According to HSE06, orthorhombic Zn₃Li₃PTe₃ (Cmc2₁, #36) has a theoretical E_gap of 2.10 eV.
At the r2SCAN+rVV10 level, orthorhombic Rh₃YSi₂ (Imma, #74) shows a width of the photon-energy interval showing hyperbolic behaviour of 0.00 eV, a chroma C* of 10, a lightness L* of 78, a colour coordinate a* of -3, a b* component in CIE L*a*b* color space of 9 and a smallest principal value of ħω_p of 1.92 eV.
At the r²SCAN level, orthorhombic InPdSr (Pnma, #62) shows a V/N of 24.9 Å³/atom.
According to r2SCAN, for the best-conducting or the mean polarisation, rhombohedral ScMgS₂ (R-3m, #166) has a lowest plasmon energy for the electric field along the most conductive direction or averaged over directions of 1.93 eV.
At the r2SCAN+rVV10 level, Zn14As2S17 (Cm) shows a density of 3.89 g/cm3, an E_hull (compound itself excluded from the hull) of 31 meV per atom and a cohesive energy E_c of 3.31 eV/atom.
At the r²SCAN level, Mg3Co2O6 (C2/m) (no spin) shows a density of 4.55 g/cm3 and a cohesive energy E_c of 5.08 eV/atom.
According to r²SCAN, monoclinic WSn₂O₅ (C2/m, #12) has a theoretical Kane parameter E_p for the transition across the lowest direct bandgap of 0.04 eV.
According to HSE06, rhombohedral Mn₂O₃ (R-3, #148) has a theoretical E_gap of 2.53 eV. As measured, Mn2O3 (ζ, perovskite, P-1) has a band gap of 0.45 eV (direct).
According to r²SCAN, LiZnAl (Imma) (wavelength: 200, thickness: 10) has a smallest principal value of ħω_p of 5.18 eV, a ratio of the two largest principal plasma energies (smaller/larger) of 0.98, a R(200 nm) of 67 %, a plasmonic quality factor −ε_1/ε_2 at 200 nm of 1.83, a lightness L* of 90 and a colour coordinate a* of -2.
At the PBEsol level, tetragonal Pt₃BaP (P4mm, #99) shows a density of 13.27 g/cm3 and a total density of states (TDOS) at E_F of 0.63 per eV per atom.
At the PBEsol, quasi-harmonic to first order level, tetragonal SmB₂C₂ (P4/mbm, #127) shows an α_L (directional mean, 300 K, PBEsol) of 5.8 10⁻⁶/K, a PBEsol linear CTE along a at room temperature of 1.3 10⁻⁶/K, a PBEsol linear thermal expansion coefficient along the b axis at room temperature of 1.3 10⁻⁶/K and a PBEsol linear thermal expansion coefficient along the c axis at room temperature of 14.9 10⁻⁶/K.
At the r2SCAN+rVV10 level, hexagonal Bi₂ZrLa₃Sb₃ (P6₃/mcm, #193) shows a ΔH_f of -1.18 eV/atom.
At the PBEsol level, W4CrSiB2 (I4/mcm) (wavelength: 633, thickness: 10) shows a b* component in CIE L*a*b* color space of 7, a chroma C* of 11, a flat-surface absorptance averaged over the solar spectrum of 33 %, a T_vis (daylight, 10 nm thick film) of 32 %, a width of the photon-energy interval showing hyperbolic behaviour of 0.00 eV and a polarization contrast in reflectance at 633 nm of 2 points.
At the optB86b-vdW level, trigonal Mg₄Bi₂Te₃I₂ (P-3m1, #164) shows a net spin moment of 0.00 μ_B/atom.
According to r2SCAN+rVV10, NaBF4 (I41/a) has a net spin moment of 0.00 μ_B/atom.
At the r²SCAN level, L21 AlHfPd₂ shows a ΔH_f of -0.83 eV/atom.
According to r²SCAN, SrAlGe (P-6m2) has a V/N of 25.4 Å³/atom.
At the r²SCAN level, orthorhombic ThCuKSe₃ (Cmcm, #63) shows a density of 5.66 g/cm3, an E_hull (compound itself excluded from the hull) of -57 meV per atom and a cohesive energy E_c of 4.59 eV/atom.
At the r²SCAN level, trigonal Ti₂ZrS₆ (P-31m, #162) shows a ΔH_f of -1.58 eV/atom.
At the r²SCAN level, tetragonal TiNd₂N₂S₂ (I4/mmm, #139) shows a density of 6.00 g/cm3 and an E_hull (compound itself excluded from the hull) of -21 meV per atom.
At the r²SCAN level, tetragonal Ir₃Lu₂Li₇ (P4/mmm, #123) shows a V/N of 18.0 Å³/atom.
According to a learned potential, at 300 K with vibrations, on a structure that the potential relaxed and DFT didn't, tetragonal ZnGeAs₂ (I-42d, #122) has a MLIP atomic volume at room temperature with phonon contributions of 22.46 Å³/atom. Experiment gives it a volume of 22.40 Å³/atom (diffraction).
At the r²SCAN level, orthorhombic NaB₂P₂ (Pmm2, #25) shows a smallest principal value of ħω_p of 2.04 eV, a flat-surface absorptance averaged over the solar spectrum of 50 %, a plasmonic quality factor −ε_1/ε_2 at 633 nm of 1.43, a R(633 nm) of 57 %, a T_vis (daylight, 10 nm thick film) of 94 % and a polarization contrast in reflectance at 633 nm of 79 points.
At the vdW-DF-cx level, monoclinic AsSeBr (P2₁/m, #11) shows a V/N of 26.0 Å³/atom.